Calculations on rock-salt GeSe with DFT-LDA yield an energy of formation of -0.2 eV per atom. Experimentally, GeSe (Pnma) has a formation enthalpy of -50.3 kJ/mol (298.15 K).
With GGA-PBE, we obtain for an ultrathin sheet of VPBr (-1% biaxial strain in its plane) (remark: doubtful) a net moment of 0.1 μB per atom.
With r²SCAN, we obtain for Al$_2$PBi (R$\bar{3}$m) an energy of formation of -0.1 eV per atom.
Calculations on VTaO4 (I41md) (-1% biaxial strain in the (001) plane) with GGA-PBEsol yield a strain normal to the (001) plane of 0.873 %.
Calculations on Bi2O2Se (I4/mmm) (-0.8% biaxial strain in the (001) plane) with GGA-PBEsol (remark: without LO-TO splitting) yield a top optical phonon of 444 cm⁻¹.
Calculations on an ultrathin sheet of SnSe$_2$ with PBE0@PBE yield a calculated smallest direct gap of 2.492 eV.
With RPBE, we obtain for CoCu5 (P4/mmm) an energy of formation of 0.1 eV per atom.
Calculations on TaNb$_3$As$_2$P$_2$ (Cm) with GGA-PBE (remark: without LO-TO splitting) yield a top optical phonon of 383 cm⁻¹.
With GGA-PBEsol, we obtain for TaNbGe4 (P2) an energy of formation of -0.4 eV per atom.
With PBE+D4, we obtain for MgO (P63mc) a mean electron mass of 0.34 electron masses.
With GGA-PBE, we obtain for YSc$_3$Ga$_3$N$_7$ (I4mm) (on the lattice of YSc3In3N7) (remark: doubtful: a control may not isolate what it is meant to, or may not be quite as described) a hole mass (harmonic mean over directions) of 0.369 m_e.
With GGA-PBEsol, we obtain for Sc4HgPb (P-6m2) a volume of 22 Å³ per atom.
Calculations on Mo$_6$PtAl (Pm$\bar{3}$) with PET-OMat-S (machine-learned potential) yield a volume of 16 Å³ per atom.
With GFN1-xTB (tight binding), we obtain for GeC (P63/mmc) (remark: doubtful: it relaxed to a cell whose proportions differ from the given one's by over 8%) a volume of 19 Å³ per atom.
Calculations on ordered Ge$_{0.5}$Si$_{4.5}$C (Pm) (-1% uniaxial strain along [100]) with GGA-PBEsol yield a density of states within about 0.4 eV of the Fermi level of 0.099 states/eV per atom, an energy relative to the unstrained cell of 0.674 meV/atom and a uniaxial stress, positive in tension of -1.510 GPa.
With PET-OMat-S (machine-learned potential), we obtain for InGaZnO$_4$ (R3m) (-1.2% biaxial strain in the (0001) plane) a volume of 12 Å³ per atom.
With PET-MAD-S 1.6 (machine-learned potential), we obtain for an ultrathin sheet of Sb$_2$Te$_3$ (remark: without LO-TO splitting) a top optical phonon of 180 cm⁻¹.
Calculations on Cd4HfSnO8 (P2/m) (at 5 GPa) with HSE06@PBE yield a calculated band gap of 2.5 eV.
With PET-OMat-S (machine-learned potential), we obtain for V2Se8I (I422) (remark: without LO-TO splitting) a top optical phonon of 331 cm⁻¹.
With DFT-LDA, we obtain for γ-GaSe (R3m) a volume of 23 Å³ per atom. In experiments on GaSe (P63/mmc), the volume is 24.13 Å³/atom (diffraction).
With EAM (force field), we obtain for Pd$_2$Pt$_3$Ni$_3$ (Pmmm) a lowest optical phonon at the zone centre (negative if imaginary) of 86.78 cm⁻¹.
Calculations on Rb$_4$SnO$_4$ (P$\bar{1}$) (+1% uniaxial strain along [100]) with WC yield a volume of 22 Å³ per atom. In the lab, unstrained Rb4SnO4 (P-1) shows a volume of 22.45 Å³/atom (293 K, diffraction).
With MACE-MPA-0 (machine-learned potential), we obtain for Ti2V3MoN6 (P3m1) (at 5 GPa) a volume of 9 Å³ per atom.
Calculations on Cd$_2$ZnSeTe$_2$ (P3m1) (-0.8% biaxial strain in the (10-10) plane) with GGA-PBEsol yield a volume of 30 Å³ per atom.